compound	space group	experiment	functional	remark	energy of formation [eV per atom]
TaRuFeIn	F-43m	-	PET-OMat-S (machine-learned potential)	-	-0.14
ScCoSiC	Pmc21	-	BEEF-vdW	doubtful: it includes the strain energy of another functional's geometry	-0.12
PbSr2RhO5	Immm	-	LDA	-	-2.14
Ti2I3Br3	Amm2	-	vdW-DF3-opt1	doubtful: it includes the strain energy of another functional's geometry	-1.38
RuCo2NiAl2	P3m1	-	PET-OMat-S (machine-learned potential)	-	-0.32
Pt4Au2Ag3	C2/m	-	PET-OMat-S (machine-learned potential)	-	0.02
L12 Cu3Au	-	formation enthalpy -0.074 eV/atom (320 K)	optB86b-vdW	-	-0.05
Mg2SnSe4	I-42m	-	HSE06	-	-0.96